Calculated properties

Within rev-vdW-DF2, Ge$_3$Se$_2$Te (space group P3m1, #156) is found to have a bulk modulus B$_0$ of 40 GPa.
Sc$_2$OS$_2$ (space group P4/nmm, #129) was studied in SCAN (remark: doubtful: the gap is so narrow that the bands may be crossed or inverted), where its calculated E$_g$ (direct) equals 0.187 eV.
Within HSE06, ordered Cs$_{0.5}$Rb$_{0.5}$O (space group C2/c, #15) is found to have a lattice parameter along the a axis of 7.350 Å, a lattice parameter b of 7.575 Å, a c-axis length of 7.090 Å, a density ρ of 4.228 g cm⁻³ and an average nearest-neighbour interatomic distance of 2.179 Å.
Sr$_2$TiO$_3$F$_2$ (space group P4/nmm, #129) was studied in PBEsol, where its volume per atom equals 14 Å^3/atom.
Within MACE-MPA-0 (machine-learned potential), Co$_3$Cu$_2$Pd$_2$Ni (space group P$\bar{4}$m2, #115) is found to have a bulk modulus B$_0$ of 156 GPa.
Within r²SCAN, YbLa$_2$O$_4$I (space group P4/mmm, #123) (biaxially strained by +1% in the (001) plane) (remark: 4f levels left out) is found to have a strain energy E$_s$ of 2.168 meV per atom and an average in-plane normal stress (+ tensile, − compressive) of 1.928 GPa.
BaPbO$_2$ (space group P4/mmm, #123) was studied in HSE06, where its calculated energy band gap equals 1.2 eV.
Within PBEsol, Pd10InHgSe2 (space group I4/mmm) (+1% biaxial strain in the (001) plane) is found to have a density of electronic states g(E) within roughly 0.4 eV on either side of the Fermi level of 0.370 states/eV per atom, a strain energy E$_s$ of 1.312 meV per atom and an average in-plane normal stress (+ tensile, − compressive) of 1.563 GPa.
C$_{10}$H$_{10}$F$_6$ClN$_2$P (space group C2/m, #12) ([100], [010] shear strain component = +4.5%) was studied in r2SCAN+rVV10, where its strain energy E$_s$ equals 0.105 meV per atom and its shear stress equals 0.068 GPa.
Ba2Al2O5 (space group P4/mmm) (at 20 GPa) was studied in HSE06, where its c$_{33}$ equals 361.3 GPa, its c$_{44}$ equals 117.5 GPa, its ν$_H$ equals 0.290, its polycrystalline longitudinal sound velocity equals 7.576 km s⁻¹, its transverse sound velocity v$_t$ of the polycrystalline aggregate equals 4.117 km s⁻¹ and its Debye temperature from elastic constants equals 600.1 K.
Within PBEsol, V$_3$GaO$_8$ (space group Cm, #8) (FM spin arrangement) is found to have a formation energy per atom of -2.3 eV per atom.
BaPtCdGa$_2$ (space group I$\bar{4}$m2, #119) (under uniaxial strain of -2.25% in the [110] direction, other dimensions fixed) was studied in SCAN, where its density of electronic states g(E) within roughly 0.2 eV on either side of the Fermi level equals 0.608 states/eV per atom.
Fe$_3$CoNi$_{12}$ (space group P4/mmm, #123) was studied in HISS, where its calculated energy band gap equals 0.0 eV.
MgGa (space group C2/m, #12) was studied in PET-OMat-S (machine-learned potential) (remark: doubtful: it relaxed to a cell whose proportions differ from the given one's by over 8%), where its volume per atom equals 20 Å^3/atom. Measurements on MgGa (I41/a) find a volume of 19.16 Å³/atom (diffraction).
PdAu$_2$F$_5$ (space group C2/m, #12) (+2% [100] uniaxial strain) was studied in PBEsol+DMFT, where its largest persistent d-electron local moment in the paramagnet equals 1.720 μ_B and its maximum equal-time d-shell moment equals 1.799 μ_B.
Within PBEsol, AlB4Sb3As2 (space group R3m) (+0.75% uniaxial strain along [11-20]) (remark: doubtful: the cells may differ in a second way, such as a distortion that only some of them made, so their differences needn't come from the stated change) is found to have a density of electronic states g(E) within roughly 0.2 eV on either side of the Fermi level of 0.249 states/eV per atom, a strain energy E$_s$ of -0.087 meV per atom and a σ (uniaxial, tension positive) of 0.907 GPa.
RbCdInI$_4$Br$_2$ (space group C2, #5) (biaxially strained by +1.5% in the (001) plane) was studied in vdW-DF2 (remark: doubtful: it relaxed to a cell whose proportions differ from the given one's by over 8%), where its calculated energy band gap equals 1.2 eV.
Hf2Co6C (space group Fm-3m) (spins ferromagnetic) was studied in PBEsol, where its formation energy per atom equals -0.4 eV per atom.
Within PET-OMat-S (machine-learned potential), Nb$_3$Ru$_4$Ni (space group I4/mmm, #139) is found to have a shear modulus (VRH average) of 65.60 GPa, a Hill-averaged Young's modulus of 179.1 GPa, a c$_{11}$ of 357.5 GPa, a c$_{12}$ of 133.0 GPa, a c$_{13}$ of 176.4 GPa and a c$_{33}$ of 308.5 GPa.
A 2D sheet of MgC$_{12}$ was studied in LDA, where its work function equals 3.7 eV.
Within SCAN, SiH$_4$ (space group C2/c, #15) (pressure: 8 GPa) is found to have a threshold energy for strong absorption (10 per micrometer) of 6.226 eV, a reflectivity at 589 nm of 10.90 %, a real part of the complex refractive index at 589 nm of 1.986, an extinction coefficient at 589 nm of 0.000, a real part of the complex refractive index at 193 nm of 2.986 and an extinction coefficient at 193 nm of 0.228.
CBr$_2$OS (space group P2$_1$/c, #14) was studied in rMS-RPBEl (remark: doubtful), where its electron effective mass equals 2.54 m_e.
HfTiZr2Te8 (space group C2) was studied in optB88-vdW, where its formation energy per atom equals -0.9 eV per atom.
Ge$_2$Si$_3$C$_2$ (space group R3m, #160) (pressure: 4.5 GPa) was studied in N12, where its density of electronic states g(E) within roughly 0.4 eV on either side of the Fermi level equals 0.147 states/eV per atom.